Simulation summary

monoclinic Co3PdPtCu (C2)
functional: the learned potential PET-OMATPES, at its own relaxed structure and not DFT's
volume in a learned potential, at its own relaxed structure: 12.60 Å³ per atom
formation energy in a learned potential, at its own relaxed structures: 0.008 eV per atom
energy above rivals in a learned potential, at its own relaxed structures: 143 meV per atom

orthorhombic GdScS3 (Pnma)
functional: r2SCAN+rVV10
density: 4.65 g/cm³
energy above competing phases: -1 meV/atom
cohesive energy: 5.86 eV/atom

monoclinic RbAl(SeO4)2 (C2/m)
functional: DD-r2SCANH with spin-orbit coupling
calculated band gap: 8.38 eV

monoclinic CaNiO3 (C2/c), spin polarization neglected
functional: r2SCAN+U
volume: 10.9 Å³/atom

monoclinic FeVMoO7 (P2/m)
functional: DFT-PBE
volume: 33.4 Å³/atom
observed: FeVMoO7 (P-1): volume = 14.30 Å³/atom (153 K, diffraction)

LiLaMn2O6 (Pmc21)
functional: a study of an altermagnet's splitting in HSE06 (with r2SCAN's k-mesh correction)
remark: from a coarse k-mesh
mean altermagnetic splitting in HSE06: 0.015 eV

rhombohedral EuBO3 (R-3c)
functional: the Hubbard-I limit (on PBEsol, with multiplets scaled to measurement)
charge-transfer energy from the filled bands to the 4f shell: 3.1 eV
valence of the lanthanide in the Hubbard-I limit: 3

tetragonal BaCu2O3 (P41212)
functional: DFT-r2SCAN
calculated band gap: 0.98 eV

rhombohedral CsSbCl6 (R-3m)
functional: DFT-HSE06
calculated least direct gap: 2.66 eV

K3CoF6 (P2/m)
functional: r2SCAN+U
net moment: 0.00 μB/atom

tetragonal LiBeP (P4/nmm), ion: Li, by: vacancy, directions: 1
functional: r2SCAN+rVV10 (on a learned potential's structures, which DFT didn't relax again where its forces were small, with any size correction from that potential's own relaxations)
migration barrier for Li by vacancies along the easiest path: 0.40 eV

rhombohedral Si3As4O12 (R3)
functional: DFT-r2SCAN
volume: 16.5 Å³/atom

tetragonal Fe2Co2N (P4/mmm)
functional: DFT-PBE
energy of formation: -0.01 eV/atom

rhombohedral Sr2CuO2Br (R-3m)
functional: DFT-HSE06
calculated least direct gap: 4.23 eV

Cs2MgMnF6 (P63mc)
functional: r2SCAN+U
energy of formation: -3.26 eV/atom

rhombohedral PtAu3 (R-3m)
functional: DFT-r2SCAN
density: 19.33 g/cm³
energy above competing phases: 10 meV/atom
cohesive energy: 3.98 eV/atom
states at Fermi level: 0.37 per eV per atom